Calculated properties

HSE12s predicts that Pt4Ag6LiAu (space group I4/mmm) has a calculated VBM–CBM gap of 0.00 eV.
PET-OMat-S (machine-learned potential) gives TaZr3CN3 (space group P4mm) an average volume per atom of 12.0 Å³ per atom.
HSE06 hybrid DFT gives ScInO3 (space group Pna2_1) (remark: doubtful) a harmonic average of the effective mass of holes over crystal directions of 1.959 m_0.
DFT-LDA gives LaRu2Ga3 (space group P6/mmm) an average volume per atom of 17.1 Å³ per atom.
SG4 gives KGeBi (space group R3m) a stiffness matrix element C44 of 13.05 GPa, a Poisson's ratio from the Hill-averaged bulk and shear moduli of 0.247, a vL (polycrystal) of 2.919 km s⁻¹, an aggregate shear-wave velocity VS of 1.692 km s⁻¹ and a Debye temperature from elastic wave velocities of 173.6 K.
HSE12s gives ZrSi5C4Ge2 (space group P3m1) a mean density of states in a window of roughly ±0.4 eV centred on EF of 0.202 states/eV per atom.
HSE06 hybrid DFT gives Cd5STe4 (space group R3m) (+1.6% uniaxial strain along [1-100], other dimensions held) a mean NN distance of 2.761 Å, a smallest first-neighbour distance of cadmium of 2.555 Å and a maximum distance from Cd to its first-shell neighbors of 2.847 Å.
PET-MAD-S 1.6 (machine-learned potential) predicts that In5As4Sb (space group R3m) (+1.5% uniaxial strain along [11-20], other dimensions held) (remark: without LO-TO splitting) has a maximum zone-center phonon frequency (no LO-TO splitting) of 221 cm^-1.
HSE06 hybrid DFT predicts that AcSBr (space group P4/nmm) (-2.4% [001] uniaxial strain) has a calculated lowest direct bandgap of 4.426 eV, an E_strain of 4.556 meV/atom and a uniaxial stress (+ tensile, − compressive) of -1.895 GPa.
r2SCAN+D3(BJ) gives CO (space group Pnma) (remark: without LO-TO splitting) a maximum zone-center phonon frequency (no LO-TO splitting) of 2194 cm^-1. In the lab, CO (P213) shows a highest zone-centre phonon of 2139 cm⁻¹ (Raman scattering).
r2SCAN meta-GGA gives Rb2PdF3Cl (space group Amm2) (using the K2PdF3Cl cell parameters) (remark: without LO-TO splitting) a maximum zone-center phonon frequency (no LO-TO splitting) of 527 cm^-1.
rVV10 gives Zr3Se3S2Te (space group P1) (remark: without LO-TO splitting) a maximum zone-center phonon frequency (no LO-TO splitting) of 286 cm^-1.